DFT results

KAlF4 [I-4m2] by HSE06@PBE => theoretical Eg (direct) 8.592 eV
ScAlN2 [P4/mmm] by LDA => unit cell dimension a 3.011 Å, c-axis length 4.276 Å, density ρ 4.282 g/cm³, mean NN distance 2.129 Å, shortest nearest-neighbor distance 2.129 Å
B2 CoTi by PBEsol => net magnetization 0.43 μB per atom
(110) RbBr surface [Pm-3m], t_film = 16.8 Å by PET-MAD-S 1.6 (machine-learned potential) => surface formation energy 0.19 J/m²
NbW2CN2 [P-6m2], neutral tungsten-site vacancy, vs. pure elements, 24 atoms/cell by PBEsol => defect formation enthalpy ΔHf 3.08 eV
Hf3ZrS7Se [P1] by HSE06 => theoretical largest Eg near the Fermi energy 1.396 eV, theoretical energy separation between the highest filled and lowest empty states 1.396 eV
ZrTiC2 [R-3m], phosphorus on the carbon site, P doping level: 12.5% by WC => DOS within ~0.4 eV of EF 0.219 states/eV per atom
(11-20) ScAgS2 surface [R3m], t_film = 7.4 Å by PET-OMAD-S (machine-learned potential) => surface formation energy 0.57 J/m²
(001) Mg2ZnO3 surface [Immm], t_film = 9.1 Å by r2SCAN => ionization potential 4.57 eV
HfSnS2Se2 [P3m1], N substituting for S (next to 3 Hf), 1 in 8 by rVV10 (remark: doubtful) => substitution energy E_sub 1.55 eV
(11-20) MgCd2ZnS4 surface [P3m1], t_film = 10.0 Å by PET-OMAD-S (machine-learned potential) => surface formation energy 0.40 J/m²
β′-MoO3 [P21/c], neutral Mo vacancy (site 1 of 2), 32-atom cell, Mo-rich by LDA (remark: doubtful: it includes the strain energy of another functional's geometry) => defect formation enthalpy ΔHf 10.82 eV
(10-10) InGa2Al3Sb6 surface [P31m], t_film = 6.7 Å by PBE => theoretical Eg (direct) 0.985 eV
(010) W3GeSi5 surface [Fmm2], t_film = 20.7 Å by LDA => DOS within ~0.2 eV of EF 0.397 states/eV per atom
(100) TiPtSi2 surface [Pmn21], t_film = 4.0 Å by r2SCAN => surface formation energy 1.21 J/m²
HfWO5 [Pmm2], nitrogen on the oxygen site (site 6 of 6), N doping level: 10% by B3LYP (remark: doubtful: the moment doesn't fit the electron count, so bands are partly filled on this k-mesh) => theoretical energy separation between the highest filled and lowest empty states 0.000 eV, net magnetic moment of the simulation cell (spin only) 1.129 Bohr magnetons, largest local spin magnetic moment μ_spin 0.656 Bohr magnetons
ZrSSe [P3m1] by PBE+D3(BJ) => CBM effective mass 0.52 mₑ
PdTa2S3Se3 [Cm] by PBE+D3(BJ) => DOS within ~0.4 eV of EF 0.165 states/eV per atom
RbKH2 [R-3m] by PBE (remark: doubtful) => direction-averaged hole mass mh (harmonic mean) 1.042 mₑ
(11-20) alpha-Bi surface, t_film = 11.5 Å by PBE (remark: doubtful) => DOS within ~0.2 eV of EF 0.126 states/eV per atom
SiSn [P63/mmc], (0001) surface, 13.8 Å film, hydrogen-capped by HSE06@PBE => theoretical Eg (direct) 1.041 eV
MgZnO2 [R-3m], neutral zinc antisite on the magnesium site, 28-atom supercell under -1.6% (0001) biaxial strain ({111} of the parent cubic lattice) by PBE => mean outward NN displacement Δr around the defect 0.031 Å, largest host-atom relaxation distance 0.031 Å
WMoS2Se2 [P3m1] by HSE03 => theoretical largest Eg near the Fermi energy 1.137 eV, theoretical energy separation between the highest filled and lowest empty states 1.137 eV; vs experiment: WMoS2Se2 (alloy, P63/mmc): optical gap = 1.74 eV (nanostructure, UV-Vis absorbance)
InGaSe2 [P63mc], two-dimensional (2D) nanosheet, 3-layer-thick film by LDA (remark: doubtful) => electron affinity (EA) 4.42 eV
GeSe2 [Fdd2] by LDA => mean atomic volume 27.2 Å³/atom
SrCa3Si8 [C222] by PBE+D3(BJ) (remark: doubtful) => DOS within ~0.4 eV of EF 0.279 states/eV per atom
GeSi5 [Imm2], neutral silicon-site vacancy (next to 4 Si), 30-atom host supercell, Si-rich regime by PBEsol => defect formation enthalpy ΔHf 3.50 eV
SnGe2C3 [P3m1] by PBEsol => unit cell dimension a 3.347 Å, c-axis length 8.221 Å, density ρ 6.247 g/cm³, mean NN distance 2.004 Å, mean Ge–neighbor distance (4 nearest neighbors) 2.019 Å
In [Im-3m], (001) surface, 11.5 Å film by PBE => work function φ 3.77 eV; vs experiment: In (I4/mmm): work function = 4.12 eV
GeSi7 [Amm2], neutral silicon-site vacancy (site 1 of 5), 32-atom host supercell, Si-rich regime by PBEsol (remark: doubtful) => defect formation enthalpy ΔHf 2.84 eV
InGa2Sb3 [I-4m2] by PET-OMat-S (machine-learned potential) => lowest Γ-point phonon frequency excluding acoustic modes (imaginary reported as negative) 41.25 cm⁻¹
Sr2MgWO6 [I4/m], (100) surface, 8.2 Å film by HSE06@PBE => electron affinity (EA) 2.85 eV